First-principles data

[PET-OMat-S (machine-learned potential)] Pd3Ir2PtGe3 in Pm: transverse speed of sound in a polycrystal = 1.769 km/s, elastic Debye temperature = 238.9 K
[LDA] AgSbBr4 in P2/m, two-dimensional (2D) nanosheet, 2 ML: electron effective mass = 0.43 electron masses
[PBE] zinc-blende CdSe in F-43m: longitudinal speed of sound in a polycrystal = 3.464 km/s, transverse speed of sound in a polycrystal = 1.625 km/s, elastic Debye temperature = 175.3 K; vs observed: CdSe (P63mc): longitudinal speed of sound = 3.57 km/s (single crystal, low temperature, resonant Brillouin scattering), Debye temperature = 182 K; CdSe (hexagonal, class 6mm, P63mc): transverse speed of sound = 1540 m/s (piezoelectrically stiffened shear mode v4D)
[MACE-MPA-0 (machine-learned potential)] RuCoGeSi in P2_1: bulk modulus = 188 GPa
[PBE+D3(BJ)] InGaSe2 in R3m: elastic constant C33 = 36.63 GPa, elastic constant C44 = 11.50 GPa
[PBE] MoTe2, two-dimensional (2D) nanosheet: electron affinity = 3.79 eV
[r2SCAN+rVV10] HfTaC2 in P4/mmm: theoretical band gap = 0.00 eV
[HSE06] B3 ZnO: theoretical band gap = 2.38 eV; vs observed: band gap = 3.27 eV (zinc blende)
[HSE06@PBE] ZrGeO4 in I4_1/a, (001) surface plane, 10.5 Å slab: theoretical smallest direct gap = 5.946 eV
[PET-OMAD-S (machine-learned potential)] TaMoN2 in P3m1: elastic constant C44 = 229.3 GPa
[PET-MAD-S 1.6 (machine-learned potential)] K2ClBr in R-3m, (11-20) surface plane, 4.4 Å slab: surface energy = 0.26 J/m²
[PBEsol] Ti4GaAlC2 in P-6m2: lattice constant a = 3.044 Å, lattice constant c = 13.47 Å
[AM05] VSnO4 in I4_1md: formation energy = -1.99 eV per atom
[PBEsol] In2GaAlP4 in Cm, (010) surface plane, 6.0 Å slab: ionization energy = 5.57 eV
[r2SCAN] ZrTiN2 in R-3m, (11-20) surface plane, 7.8 Å slab: work function = 2.65 eV
[PBEsol] Ga2Al2GeO8 in C2/m: lowest optical phonon at the zone centre (negative if imaginary) = 108.6 cm⁻¹
[PBE+D3] BiSbS3 in R3m, two-dimensional (2D) nanosheet, 1L (remark: doubtful): ionization energy = 6.05 eV
[revTPSS] Ti2WMoAl12 in I4/mmm, neutral v_Ti center, relative to the pure elements, supercell of 32 atoms (remark: doubtful: it includes the strain energy of another functional's geometry): formation energy = 3.03 eV
[SevenNet-0 (machine-learned potential)] NiSnBr6 in R3, sheet, 1 layer (remark: doubtful: it includes the strain energy of another functional's geometry): formation energy = -0.69 eV per atom
[r2SCAN] HfZrTi2O8 in Pm, P_O center (site 7 of 8), sublattice concentration 1/16: lattice constant a = 6.166 Å, lattice constant b = 3.885 Å, lattice constant c = 9.107 Å, mean distance from the doped site to its 2 nearest neighbours = 2.492 Å, change in volume per atom = -2.398 %
[PBEsol] In2AlAs2Sb in P3m1: elastic constant C44 = 23.88 GPa, Poisson's ratio (Hill average) = 0.297, Vickers hardness (empirical estimate) = 3.891 GPa, longitudinal speed of sound in a polycrystal = 4.154 km/s, transverse speed of sound in a polycrystal = 2.233 km/s, elastic Debye temperature = 243.6 K
[HSE06@PBE] MgZnSe2 in P6_3mc, (10-10) surface plane, 3.6 Å slab: electron affinity = 3.24 eV
[WC] KNa2Cl3 in Immm, (010) surface plane, 11.8 Å slab: surface energy = 0.15 J/m²
[PBEsol] Ti2GeSi3 in P2/c, (001) surface plane, 6.4 Å slab: work function = 4.01 eV